- Li2BaMg2Si2 (R-3m, no. 166): rev-vdW-DF2 mean atomic volume 22.2 Å³ per atom; vs measured: volume = 22.52 Å³/atom (293 K, diffraction)
- ZnNiF5 (C2/c): r²SCAN+U mean atomic volume 11.6 Å³ per atom
- α-cadmium orthotellurate: DFT-r2SCAN mean atomic volume 12.6 Å³ per atom
- CaSn2As2 (R-3m, no. 166): r²SCAN+rVV10 mean atomic volume 25.9 Å³ per atom
- Tm6CoBi2 (P-62m, no. 189): DFT-PBEsol mean atomic volume 25.3 Å³ per atom
- Ba2YbTaO6 (Fm-3m): DFT-r2SCAN mean atomic volume 14.8 Å³ per atom; vs measured: volume = 14.77 Å³/atom (diffraction)
- LaYAl4 (F-43m, no. 216): DFT-r2SCAN mean atomic volume 21.4 Å³ per atom
- LaInO (P4/nmm, no. 129): rev-vdW-DF2 mean atomic volume 23.5 Å³ per atom
- LiSc2Mg8 (C2/m, no. 12): DFT-r2SCAN mean atomic volume 22.4 Å³ per atom
- MgBeSi2P4 (I-4, no. 82): r²SCAN+rVV10 mean atomic volume 18.7 Å³ per atom
- La8Co3 (R-3, no. 148): DFT-r2SCAN mean atomic volume 30.6 Å³ per atom
- Ag2FeSiS4 (Pmn21, no. 31): DFT-r2SCAN mean atomic volume 20.8 Å³ per atom
- Y5Co19P12 (P-62m): DFT-r2SCAN mean atomic volume 12.5 Å³ per atom
- chalcopyrite silver aluminum selenide (I-42d, no. 122): DFT-r2SCAN mean atomic volume 24.6 Å³ per atom; vs measured: volume = 23.83 Å³/atom (diffraction)
- FeCr(PO4)2 (P21/m, no. 11): r²SCAN+U mean atomic volume 11.1 Å³ per atom
- RbLiBeTe2 (Cmme, no. 67): r²SCAN+rVV10 mean atomic volume 27.9 Å³ per atom
- Nb2CuSi2 (Immm, no. 71): r²SCAN+rVV10 mean atomic volume 14.4 Å³ per atom
- BaSrHfZrO6 (F-43m, no. 216): DFT-r2SCAN mean atomic volume 14.4 Å³ per atom
- magnesium gallate (P21/c, no. 14): r²SCANh mean atomic volume 11.9 Å³ per atom
- Hf4InC3 (P63/mmc, no. 194): DFT-r2SCAN mean atomic volume 15.1 Å³ per atom
- HfNbP (P-62m): DFT-r2SCAN mean atomic volume 16.7 Å³ per atom
- La4Ga2O9 cuspidine: DFT-HSE06 mean atomic volume 16.3 Å³ per atom; vs measured: volume = 16.34 Å³/atom (diffraction)
- yttrium zirconate pyrochlore: DFT-r2SCAN mean atomic volume 13.1 Å³ per atom
- YGaN2 (Pmma, no. 51): DFT-r2SCAN mean atomic volume 14.1 Å³ per atom